DFT results

At the HSE06 level, tetragonal ordered Ba0.8Sr0.2O (I4/m, no. 87) shows a magnetic moment of 0.00 μB per atom.
At the DD-RSH-CAM with spin-orbit coupling level, monoclinic ordered ZnHf0.5Ti0.5N2 (Pm, no. 6) shows a theoretical smallest vertical gap relative to the band gap E_g, both from DD-RSH-CAM of 0.09 eV.
At the r²SCAN+rVV10 level, InSn4Sb7 (P-3m1) shows a shear modulus of 32 GPa and a Young's modulus of 81 GPa.
At the r2SCAN level, trigonal Mg2GeS3 (P-3m1, no. 164) shows a magnetic moment of 0.00 μB per atom.
According to r²SCAN+rVV10, the trigonal LuScTe2(10-10) surface (P-3m1, no. 164) has a surface energy per unit area of 0.82 J m-2.
At the Boltzmann equation in r²SCAN level, Eu2Ta4WMoS12 (Amm2) (temperature: 300) shows a mode-averaged phonon linewidth normalized by frequency at room temperature with the r2SCAN meta-GGA of 0.4 % and a fractional contribution of intermode tunnelling to κ_ph at room temperature from the phonon Boltzmann equation in r2SCAN of 1.10 %.
According to HSE06, cubic Th3Ni3Sb4 (I-43d, no. 220) has a theoretical band-gap energy of 1.02 eV.
According to r²SCAN+rVV10, monoclinic Ag3Au3Ge10P12 (C2, no. 5) has an E_f of -0.06 eV per atom.
At the r²SCANh level, monoclinic NaTaNb2O5F6 (C2/c, no. 15) shows a cell volume per atom of 15.2 Å³ per atom.
At the Boltzmann equation in r²SCAN+rVV10 level, rhombohedral AlSi8As (R3m, no. 160) shows a fractional contribution of intermode tunnelling to κ_ph at room temperature from the phonon Boltzmann equation in r2SCAN of 0.98 %, a max-to-min anisotropy ratio of the phonon thermal conductivity at room temperature from r²SCAN BTE calculations of 2.45, a lowest principal lattice thermal conductivity at room temperature from the phonon Boltzmann equation with r2SCAN force constants of 28.94 W/(m·K), a ⟨Γ/ω⟩ (phonon BTE, r2SCAN, 300 K) of 0.32 %, a mean κ_lat at room temperature obtained by solving the phonon Boltzmann equation with r2SCAN force constants of 56.88 W/(m·K) and an average κ_lat (r2SCAN+vdW, 300 K, grain size 20 nm) of 9.34 W/(m·K).
At the r2SCAN level, tetragonal SrGa5Si (P4/mmm, no. 123) shows a density ρ of 4.87 g/cm³, a signed distance to the hull of all other phases (positive above) of 364 meV atom⁻¹, a cohesive energy E_c of 2.93 eV per atom and a total density of states (TDOS) at E_F of 0.29 per eV per atom.
At the r²SCAN+rVV10 level, trigonal SbSe2 (P-3m1, no. 164) shows a transport spin polarisation P_t (negative for minority spin) of 0.00 %, an rms Fermi velocity of 5.29 10⁵ m/s, a minimum plasma frequency over all directions of 2.95 eV, a bulk resistivity times mean free path, ρ_0λ of 19.4 10⁻¹⁶ Ω m², a best-axis ρλ product of 16.8 10⁻¹⁶ Ω m² and a ρ × λ (worst-case axis) of 27.9 10⁻¹⁶ Ω m².
According to r2SCAN, rhombohedral Ac3ThBi4 (R-3m, no. 166) has a cell volume per atom of 39.1 Å³ per atom.
According to HSE06, cubic nitrosonium hexafluorophosphate ((NO)(PF6)) (I213, no. 199) has a theoretical E_g^dir of 4.75 eV.
According to r2SCAN, MgZn3Ti4O12 (R3) has a bulk modulus B of 190 GPa.
According to r²SCAN+U, monoclinic Cr20O29S (C2, no. 5) has a shear modulus of 116 GPa and a Young's modulus of 297 GPa.
According to HSE06, double perovskite La2MgGeO6 has a magnetic moment of 0.00 μB per atom.
According to r2SCAN, orthorhombic ordered BeAs0.5P0.5 (P212121, no. 19) has a magnetic moment of 0.00 μB per atom.
At the r²SCAN+U level, Mn2PdO6 (Pbcn) shows a cell volume per atom of 9.6 Å³ per atom.
Experiment gives Zr (P63/mmc) a work function of 4 eV. At the r²SCAN+D4 level, the ω-zirconium(11-21) surface shows a work function of 3.39 eV.
At the r2SCAN level, hexagonal Li19Cu2Zn3Si8 (P-6m2, no. 187) shows a theoretical band-gap energy of 0.00 eV.
According to r²SCAN+U, trigonal CrThAsO6 (P-31c, no. 163) has a magnetic moment of 0.00 μB per atom.
According to HSE06, rhombohedral YIr(BO3)2 (R-3, no. 148) has a cell volume per atom of 10.5 Å³ per atom.
Experiment gives MgMn2O4 (tetragonal spinel, I41/amd) a bulk modulus of 156 GPa (high-pressure synchrotron powder XRD). At the r²SCAN+U level, tetragonal magnesium manganite (MgMn2O4) (I41/amd, no. 141) shows a bulk modulus B of 145 GPa.
At the phonons at Γ and the response to a field (r²SCAN) level, tetragonal ordered LiHf0.5Ti0.5IrGe0.5Si0.5 (P-4m2, no. 115) (temperature: 900, bands: hse06, carriers: holes, doping: 19) shows an ε_static as supplied to AMSET of 27.2 and an effective polar phonon energy of 32 meV.
At the r²SCAN+rVV10 level, the tetragonal AgZn2InSe4(110) surface (I-4, no. 82) shows a surface energy per unit area of 0.79 J m-2.
At the r2SCAN level, monoclinic Al2VO5 (C2/c, no. 15) shows a density ρ of 4.19 g/cm³, a signed distance to the hull of all other phases (positive above) of 42 meV atom⁻¹ and a cohesive energy E_c of 6.26 eV per atom.
According to r2SCAN, monoclinic ScSbO4 (P2/c, no. 13) has a cell volume per atom of 11.7 Å³ per atom.
According to r²SCAN with the gap of HSE06, with independent particles, tetragonal lithium thioindate (LiInS2) (I41/amd, no. 141) has a maximum principal long-wavelength index of refraction of 2.56 and a Wemple–DiDomenico oscillator energy of 5.8 eV.
At the r2SCAN level, the tetragonal BeSiB2As4(001) surface (I-4, no. 82) (remark: may be polar) shows a surface energy per unit area of 1.31 J m-2.
At the r2SCAN level, the (110) surface of Nb2ReO3 (P4/mmm) shows a surface energy per unit area of 1.14 J m-2.
At the linear response in r²SCAN level, cubic MgCu3H (Pm-3m, no. 221) (spin-orbit: if heavy) shows a λ_e-ph of 1.68.